Compound & Symmetry & System & expt. & Method & Result \\
\hline
rhombohedral Na₃MoO₃F₃ & No. 146 & - & volume = 13.31 Å³/atom (diffraction) & r2SCAN+rVV10 & volume 12.9 Å^3/atom \\
Ca3SnGe2Te6 & Pm & - & - & r2SCAN+rVV10 & total magnetic moment per atom 0.00 μ_B/atom \\
SrCuGa & P-6m2 & - & - & DFT-r2SCAN & formation energy -0.29 eV atom⁻¹ \\
ScBC & Cmcm & - & - & r2SCAN+rVV10 & density 3.50 g/cm^3; formation energy with respect to competing phases 81 meV/atom; energy of cohesion 6.72 eV atom⁻¹; electronic density of states at the Fermi level N(EF) 0.17 per eV per atom \\
monoclinic YFeSi₂ & No. 11 & - & - & DFT-r2SCAN & density 5.15 g/cm^3; formation energy with respect to competing phases -13 meV/atom; energy of cohesion 5.16 eV atom⁻¹; electronic density of states at the Fermi level N(EF) 0.37 per eV per atom \\
tetragonal Na₂PdF₄ & No. 123 & element: Na & - & a learned potential, harmonic, on a structure that the potential relaxed and DFT didn't & lowest zone-center optical phonon frequency (MLIP, imaginary shown as negative) -84 1/cm; highest zone-centre mode wavenumber from an ML force field neglecting LO/TO splitting 584 1/cm; lowest phonon frequency at cell-doubling wavevectors from a machine-learning potential (negative if imaginary) -98 1/cm; frequency of the most unstable phonon mode with a machine-learned interatomic potential (negative, or 0 if all modes are stable) -98 1/cm; highest phonon frequency from a machine-learned interatomic potential 631 1/cm \\
cubic LiCdBi & No. 216 & - & - & DFT-r2SCAN & density 6.76 g/cm^3; formation energy with respect to competing phases -38 meV/atom; energy of cohesion 1.99 eV atom⁻¹; electronic density of states at the Fermi level N(EF) 0.00 per eV per atom \\
tetragonal Sr₂Bi₂IBr & No. 129 & - & - & rev-vdW-DF2 & formation energy -1.32 eV atom⁻¹ \\